Simulation summary

Compound  Symmetry  Case  Theory  Remark  Result  experiment
rhombohedral Cu4RuCo  R-3m  -  MACE-MPA-0 (machine-learned potential)  without LO-TO splitting  highest phonon wavenumber at q = 0 (without LO–TO splitting) 232 cm-1  -
orthorhombic Ge3Si5  Pmm2  biaxial ε∥ = +4.5%, (001) plane  GFN1-xTB (tight binding)  -  E_strain 31.06 meV/atom; average in-plane stress (σxx + σyy)/2 (tensile > 0) 4.552 GPa  -
monoclinic AlIn3N4  C2/m  -  HSE06@PBE  -  calculated Eg^dir 2.357 eV  -
rhombohedral Cu2Ni2Al  R-3m  -  PET-OMat-S (machine-learned potential)  -  elastic modulus C44 58.06 GPa; Poisson's ratio (Voigt–Reuss–Hill average) 0.332; vL (polycrystal) 5.440 km s⁻¹; polycrystalline transverse sound velocity 2.731 km s⁻¹; ΘD (elastic) 399.9 K  -
corundum-type Ti2O3  R-3c  +1% uniaxial strain along [0001]  GFN1-xTB (tight binding)  -  N(E) within ~0.2 eV of EF 1.825 states/eV per atom; E_strain 0.652 meV/atom; stress along the uniaxial loading direction (positive for tension) 1.430 GPa  -
GaSe  -  two-dimensional crystal  PBE  -  electron affinity χ 4.00 eV  -
diamond (C)  -  -  PET-OMat-S (machine-learned potential)  -  volume 5.7 Å³/atom  volume 5.67 Å³/atom (323 K, diffraction)
orthorhombic MgAgHBr2  Pmmm  -  LDA  -  volume 19.0 Å³/atom  -
cubic VSc3KP4  P-43m  -  PET-OMat-S (machine-learned potential)  -  wavenumber of the lowest-lying optical phonon at the Brillouin zone centre (negative if imaginary) 93.80 cm-1  -
tetragonal Bi2O2Te  I4/mmm  -  PBEsol  -  N(E) within ~0.2 eV of EF 0.044 states/eV per atom  -
ScPb2TaO6  Amm2  -  PBEsol  -  cell parameter a 8.086 angstrom; cell length b 5.762 angstrom; cell length c 5.839 angstrom; density 8.989 g/cm^3; nearest-neighbor distance averaged over all atoms 2.040 angstrom; minimum distance from Ta to its nearest neighbors 1.892 angstrom  -
Pb3Nb2O8  C2  -  r²SCAN  -  density 7.364 g/cm^3; nearest-neighbor distance averaged over all atoms 1.978 angstrom; cell parameter a 9.931 angstrom; cell length b 6.417 angstrom; cell length c 7.618 angstrom; β (conventional cell) 119.7 °  -
orthorhombic SnGeO4  Pnc2  -  SCAN  -  calculated Eg^dir 1.978 eV  -
Pb2ZrTiO6  I4mm  +2% biaxial strain in the (001) plane, other dimensions held  SCAN  -  calculated Eg^dir 2.931 eV  -
NaSbSeTe  -  two-dimensional crystal, uniaxially strained by -2.4% along a shortest lattice vector  RPBE  -  hole conductivity effective mass (directional harmonic mean) 0.280 m_0; E_strain 3.029 meV/atom; 2D uniaxial stress σ (positive in tension) -1.549 N/m  -
orthorhombic Ni5RuFeMn  Pmm2  -  PBEsol  -  formation enthalpy -0.01 eV atom⁻¹  -
monoclinic MoW3Se4Te4  Cm  -  MACE-MPA-0+D3(BJ) (machine-learned potential)  -  G_VRH 31.21 GPa; E_Hill 79.09 GPa; Poisson's ratio (Voigt–Reuss–Hill average) 0.267  -
CoRu  P4/nmm  -  PBEsol  without LO-TO splitting  highest phonon wavenumber at q = 0 (without LO–TO splitting) 252 cm-1  -
tetragonal Cd2SSe  P-4m2  -2% uniaxial strain parallel to [100]  PBEsol+D3  -  wavenumber of the lowest-lying optical phonon at the Brillouin zone centre (negative if imaginary) 37.18 cm-1  -
trigonal AlInN2  P3m1  -  PBEsol  -  volume 12.9 Å³/atom  -
cubic NbSrO3  -  -  PBEsol  -  wavenumber of the lowest-lying optical phonon at the Brillouin zone centre (negative if imaginary) 92.75 cm-1  -
Pt2Ru2GeSi3  Pm  +3% biaxial strain in the (001) plane  r²SCAN  -  distance from silicon to the furthest atom in its first coordination sphere 2.854 angstrom; lattice strain perpendicular to the (001) planes -2.439 %  -
trigonal ZrSiC2  P3m1  -  PET-OMat-S (machine-learned potential)  -  formation enthalpy -0.04 eV atom⁻¹  -
tetragonal InAgTi2  P4mm  +2% uniaxial strain parallel to [100]  PBE  -  N(E) within ~0.2 eV of EF 0.868 states/eV per atom; mean magnitude of the group velocity on the Fermi surface 2.908 10⁵ m/s  -